LiBiTe2 (lithium bismuth telluride) (P4mm) by r²SCAN -> average volume per atom 31.4 A^3/atom
Tl4SnTeBr4 (R3m) by r2SCAN+rVV10 -> average volume per atom 35.3 A^3/atom
SrCu (P63/mmc) by r2SCAN+rVV10 -> average volume per atom 30.6 A^3/atom
AgSbP2S6 (P2_1) by r²SCAN -> average volume per atom 23.2 A^3/atom
intermetallic PuMgRh2 (Fm-3m) by r²SCAN -> average volume per atom 17.8 A^3/atom
cubic boron monoarsenide by r2SCAN+rVV10 -> average volume per atom 13.6 A^3/atom [experiment: volume = 13.63 Å³/atom (diffraction)]
Ba2ZnH6 (barium zinc hydride) (Fm-3m) by LDA -> average volume per atom 12.7 A^3/atom
AcTaSiO6 (P312) by r²SCAN -> average volume per atom 13.2 A^3/atom
Tl2SnF6 (thallium tin fluoride) (P-3m1) by r2SCAN+rVV10 -> average volume per atom 16.3 A^3/atom
α-anhydrous magnesium chloride (R-3m) by optB86b-vdW -> average volume per atom 22.3 A^3/atom [experiment: volume = 21.88 Å³/atom (diffraction)]
CuCl (I4/m) by r²SCAN -> average volume per atom 23.0 A^3/atom [experiment: CuCl (P63mc): volume = 21.25 Å³/atom (diffraction)]
caesium cyanate (CsOCN) (P4mm) by r²SCAN -> average volume per atom 22.4 A^3/atom
BaAuH3 (Pm-3m) by r²SCAN -> average volume per atom 13.5 A^3/atom
PbTeI6 (R-3) by rev-vdW-DF2 -> average volume per atom 41.6 A^3/atom
Ba2MgCl6 (barium magnesium chloride) (C2/m) by r2SCAN+rVV10 -> average volume per atom 25.8 A^3/atom
Sr4Al4Si4H3 (P3m1) by r²SCAN -> average volume per atom 20.3 A^3/atom
intermetallic TcIrAl2 (Fm-3m) by r²SCAN -> average volume per atom 13.6 A^3/atom
BaSmCo2O5 (barium samarium cobalt oxide) (Pmmm) by r²SCAN -> average volume per atom 12.9 A^3/atom
In3AsSe3 (Amm2) by r2SCANh -> average volume per atom 29.8 A^3/atom
CuTeSe (P3m1) by r²SCAN -> average volume per atom 20.9 A^3/atom
Cs3Pt2Ge2Cl (Cmcm) by r2SCAN+rVV10 -> average volume per atom 35.0 A^3/atom
K3WO3(PO4) (P3m1) by r²SCAN -> average volume per atom 16.3 A^3/atom
LiMgZnGa (F-43m) by r²SCAN -> average volume per atom 15.7 A^3/atom
AgBiSnS3 (silver bismuth tin sulfide) (Cmc2_1) by r²SCAN -> average volume per atom 27.4 A^3/atom
cubic tripotassium hexafluoroaluminate by r²SCAN -> average volume per atom 15.6 A^3/atom
intermetallic La7Pt3 (P6_3mc) by r²SCAN -> average volume per atom 30.7 A^3/atom
cubic sodium tetraselenoantimonate (I-43m) by r2SCAN+rVV10 -> average volume per atom 25.6 A^3/atom [experiment: volume = 26.38 Å³/atom (diffraction)]
NaMgPdH6 (sodium magnesium palladium hydride) (F-43m) by r²SCAN -> average volume per atom 8.7 A^3/atom
intermetallic Li2PbBi2 (I4mm) by r2SCAN+rVV10 -> average volume per atom 24.5 A^3/atom
BiIBr2 (C2/m) by r2SCAN+D4 -> average volume per atom 38.7 A^3/atom
DyPdSb (dysprosium palladium antimonide) (F-43m) by r²SCAN -> average volume per atom 23.5 A^3/atom
BaIn2Ga2 (I4/mmm) by r²SCAN -> average volume per atom 26.7 A^3/atom